Zr₂VIr₃Si₃ (zirconium vanadium iridium silicide) (#38) by revTPSS -> DOS near EF (about ±0.2 eV) 0.503 states/eV per atom, spin polarisation in the vicinity of the Fermi level 4.96 %, maximum local spin moment 1.373 Bohr magnetons
zinc blende aluminum monophosphide, shear strain of +0.75% between the [110] and [001] directions by r2SCAN meta-GGA -> computed band gap 1.89 eV; vs experimental value: unstrained AlP (F-43m): band gap = 2.45 eV (300 K)
AlB2-type titanium diboride, (112̄0) in-plane biaxial strain of -1% by SevenNet-0 (machine-learned potential) -> strain energy per atom 2.393 meV atom⁻¹, average in-plane stress (tensile positive) -4.522 GPa
MgZnO₂ (magnesium zinc oxide) (#51), (100) in-plane biaxial strain of +1% by HSE06@PBE -> computed minimum direct energy gap 4.003 eV; vs experimental value: MgZnO2 (alloy, P63mc): band gap = 4.5 eV (film)
Co₂PtIrSi₄ (cobalt platinum iridium silicide) (#6), keeping the Co₂PtNiSi₄ lattice by DFT (PBE) -> DOS near EF (about ±0.2 eV) 0.337 states/eV per atom
HfTaAlC (hafnium tantalum aluminum carbide) (#164) by DFT-LDA (remark: doubtful: it includes the strain energy of another functional's geometry) -> E_f -0.64 eV per atom
Ga₄NSb₃ (#38), keeping the In₄NSb₃ lattice by DFT (PBE) -> computed band gap 0.00 eV
Al2SeS, sheet, on the lattice of Ga2SeS by DFT (PBEsol) -> lowest zone-center optical phonon frequency (negative if imaginary) 70.47 cm⁻¹
Sn₂ZrTiO₆ (tin zirconium titanium oxide) (#99) by HSE06 hybrid DFT -> computed minimum direct energy gap 3.289 eV
Mo₂S₃Te, two-dimensional crystal, under an in-plane biaxial strain of -1.5% by DFT (PBEsol) -> electron effective mass m* 0.88 m0
VHfTaSe₆ (vanadium hafnium tantalum selenide) (#156), under biaxial strain of +3% in the (0001) plane, other dimensions fixed by PBE+D3(BJ) -> DOS near EF (about ±0.2 eV) 0.471 states/eV per atom, spin polarisation in the vicinity of the Fermi level 42.06 %, maximum local spin moment 1.271 Bohr magnetons, strain energy per atom 16.11 meV atom⁻¹, average in-plane stress (tensile positive) 3.906 GPa
intermetallic La₂Rh₂Li (#127) by PET-OMAD-S (machine-learned potential) -> E_f -0.56 eV per atom
brannerite-type zinc metavanadate (#12), [010] axis strained uniaxially by -1.2% by DFT-LDA -> hole eff. mass (directional harmonic avg.) 1.123 m0, strain energy per atom 0.953 meV atom⁻¹, tension-positive uniaxial stress -2.446 GPa
intermetallic HfWCo (#69), (100) in-plane biaxial strain of +0.75% by CHGNet 0.3.0 (machine-learned potential) -> V/N 15.7 Å^3/atom
SnS (stannous sulfide) (#62), (100) in-plane biaxial strain of +1.5% by DFT-LDA -> computed minimum direct energy gap 0.808 eV; vs experimental value: unstrained SnS (alpha-SnS, orthorhombic Pnma): smallest direct gap = 1.39 eV (single crystal, 27 K, spectroscopic ellipsometry)
InAl₃O₆ (indium aluminum oxide) (#8) by DFT-LDA -> hole eff. mass (directional harmonic avg.) 2.977 m0
GeSiO₄ (#5) by DFT-LDA -> electron effective mass m* 0.55 m0
InAlPSb (#25), [100] axis strained uniaxially by +1.5% by GLLB-SC -> computed minimum direct energy gap 0.999 eV
intermetallic PdAu₄Cu₃Sn₄ (#12), [001] axis strained uniaxially by -1.2% by r2SCAN meta-GGA -> V/N 18.2 Å^3/atom
Ni₃B (trinickel boride) (#167) by WC (remark: doubtful: it includes the strain energy of another functional's geometry) -> E_f -0.10 eV per atom; vs experimental value: Ni3B (orthorhombic, Pnma): formation enthalpy = -88.9 kJ/mol (298 K)
In3GaSe2S2 (P3m1) by PET-MAD-S 1.6+D3(BJ) (machine-learned potential) -> lowest zone-center optical phonon frequency (negative if imaginary) 20.25 cm⁻¹
NbSnS4, sheet by DFT (PBEsol) -> DOS near EF (about ±0.2 eV) 0.453 states/eV per atom
WMoS₃Se (#156), under biaxial strain of +3% in the (0001) plane, other dimensions fixed by GLLB-SC -> computed minimum direct energy gap 1.468 eV
CdHgSeTe (#156) by DFT (PBEsol) (remark: without LO-TO splitting) -> highest optical phonon frequency at Γ 174 cm⁻¹
MoN (P63/mmc) by DFT (PBE) -> DOS near EF (about ±0.2 eV) 0.398 states/eV per atom
K₂Ca₂AsBi (#99) by DFT (PBE) -> mass per unit volume 3.240 g/cm^3, average nearest-neighbor distance 3.203 Å, cell length a 5.268 Å, lattice parameter c 8.168 Å, average distance from the Bi site to its 5 nearest neighbors 3.263 Å
Li2Cr3TeO8 (R-3m), +1.5% biaxial strain in the (10-10) plane by DFT (PBEsol) -> net magnetic moment μ 0.57 Bohr magnetons per atom
AuO2 (Cmcm), +1.5% biaxial strain in the (001) plane by PBE+D3(BJ) -> mass per unit volume 9.138 g/cm^3, lattice strain Δd/d0 of the (001) planes -1.268 %
PbSi₅N₈ (#166) by PBE0@PBE -> computed band gap 2.75 eV
RhBi2 (P21/c), +1.5% biaxial strain in the (001) plane by r2SCAN meta-GGA -> V/N 25.3 Å^3/atom; vs experimental value: unstrained RhBi2 (P21/c): volume = 24.14 Å³/atom (diffraction)
InGa₃N₃Sb (#156), (0001) in-plane biaxial strain of -0.8% by DFT-LDA -> V/N 14.9 Å^3/atom
InAl₇P₅As₃ (#8) by PET-OMAD-S (machine-learned potential) (remark: without LO-TO splitting) -> highest optical phonon frequency at Γ 444 cm⁻¹